Compound & Symmetry & System & Functional & Remark & Result & experiment \\
\hline
kesterite Cu2CdGeS4 & - & - & PBEsol & - & Debye temperature from elastic constants 311.3 K & - \\
Cu2HgGeSe2Te2 & Fmm2 & - & PBEsol & - & bulk elastic modulus 59 GPa & - \\
K2Li4PSb & Pmm2 & - & HSE06 & - & lowest optical-branch frequency at the BZ center (negative for an imaginary mode) 60.44 cm⁻¹ & - \\
wurtzite-derived Mg2PN3 & - & ε_[001] = -0.5%, uniaxial & PBEsol & - & E(ε) − E(0) 0.120 meV/atom; uniaxial stress σ (positive in tension) -0.711 GPa & - \\
zirconium tin platinum sulfide (ZrSnPtS6) & P3m1 & shear strain of +0.75% between the [1-100] and [0001] directions & rev-vdW-DF2 & - & E(ε) − E(0) 0.047 meV/atom; shearing stress (τ) 0.099 GPa & - \\
scandium hafnium phosphide (ScHfP2) & I41/amd & - & PBEsol & - & C33 307.9 GPa; C44 54.35 GPa; Poisson's ratio (Hill) 0.241; vL (polycrystal) 5.946 km/s; S-wave velocity of the polycrystalline material 3.472 km/s; Debye temperature from elastic constants 440.5 K & - \\
Fr2Tl2I3Br & Pm & ε_[001] = +2%, uniaxial & LC-ωPBE & - & calculated band gap 8.3 eV & - \\
MgAgInAl intermetallic & Cm & in the MgAgInGa lattice & PBEsol & - & electron-phonon coupling parameter 0.306; electron mean free path λ (300 K) 17.12 nm & - \\
rubidium platinum fluoride (Rb2PtF6) & Fm-3m & - & SOGGA11 & - & V/N 24 Å³/atom & - \\
orthorhombic MgSiN2 & Pna21 & +2.25% biaxial strain in the (100) plane & PBEsol & - & calculated smallest valence-to-conduction band gap at the same k-point 4.164 eV & MgSiN2 (Pna21): smallest direct gap 6.35 eV (film, optical transmittance) \\
D019 Fe3Sn & P63/mmc & - & OFR2 & - & net magnetization 1.7 μB per atom & net moment 1.7 μB/atom (at 2 K, by SQUID magnetometry, on a single crystal) \\
Mg2TeS & Cm & - & DD-PBE0 & - & calculated band gap 3.6 eV & - \\
SnMoTe4 & Pmmn & - & HSE06 & doubtful: it includes the strain energy of another functional's geometry & E_form 0.0 eV atom⁻¹ & - \\
MgTe & P42/mnm & at 1 GPa & sX-LDA & - & calculated band gap 2.8 eV & MgTe (zincblende, F-43m) at ambient pressure: band gap 3.4 eV (direct, low temperature) \\
BaMgCu intermetallic & P-6m2 & - & BLYP & - & V/N 32 Å³/atom & - \\
Rb2Li4PSb & Pmm2 & in the Cs2Li4PSb lattice & HISS+SOC & without LO-TO splitting & ω_max(Γ) 444 cm⁻¹ & - \\
Pb3Zn3SeTe5 & P3m1 & at 1.5 gigapascals & B1WC & - & calculated band gap 0.7 eV & - \\
HfFeIrIn intermetallic & F-43m & +2.4% equibiaxial strain in (110) & PET-MAD-S 1.6 (machine-learned potential) & - & E(ε) − E(0) 18.91 meV/atom; mean in-plane stress (negative in compression) 7.586 GPa & - \\
CdGeAs2 & P-4m2 & - & TASK & - & density of states within about 0.2 eV of the Fermi energy 0.051 states/eV per atom & - \\
GeIBr2 & C2/m & at 2 gigapascals & r2SCAN+D3(BJ) & without LO-TO splitting & ω_max(Γ) 326 cm⁻¹ & - \\
tungsten gallium sulfide (WGaS4) & C2/m & - & HSE12s & - & calculated band gap 0.5 eV & - \\
ordered Mg0.5Hg0.5Te & P3m1 & at 2 gigapascals & r2SCAN & - & V/N 33 Å³/atom & - \\
Ag2HgSnS3Se & Cm & +2% strain along the [010] axis, no transverse cell relaxation & HSE06 & - & calculated smallest valence-to-conduction band gap at the same k-point 0.857 eV; E(ε) − E(0) 2.238 meV/atom; uniaxial stress σ (positive in tension) 1.500 GPa & - \\
Ti2WAl9 & Fmmm & - & r2SCAN & - & electron-phonon resistivity at 300 K 26 μΩ cm & - \\
TiNiAl intermetallic & P63/mmc & - & LDA & doubtful: it includes the strain energy of another functional's geometry & E_form -0.5 eV atom⁻¹ & - \\
cesium silver tin chloride (CsAgSnCl6) & P312 & - & HSE06 & - & calculated smallest valence-to-conduction band gap at the same k-point 3.506 eV & - \\
ordered Ba0.5Sr0.5Ga & P4/mmm & - & r2SCAN & - & basal-plane resistivity scaling figure of merit (ρ0λ) 13.07 10⁻¹⁶ Ω m²; ρ0 × λ (∥ c) 39.55 10⁻¹⁶ Ω m² & - \\
LaScZn4 & P6/mmm & - & HSE06 & - & density of states within about 0.2 eV of the Fermi energy 0.569 states/eV per atom; Hill-averaged shear modulus GH 44.56 GPa; Hill Young's modulus EH 109.7 GPa; C11 150.6 GPa; C12 36.59 GPa; C13 30.48 GPa & - \\
MgP2O6 & C2/m & - & optB88-vdW & - & calculated band gap 4.9 eV & - \\
ordered Hf1.5Ti0.5Ge & Fmm2 & - & PET-OMat-S (machine-learned potential) & - & V/N 19 Å³/atom & - \\
TiZrSn2Sb2 & P4mm & - & r2SCAN & - & V/N 23 Å³/atom & - \\
HgZn5Se2Te4 & P3m1 & - & PBEsol & - & E_form -0.4 eV atom⁻¹ & - \\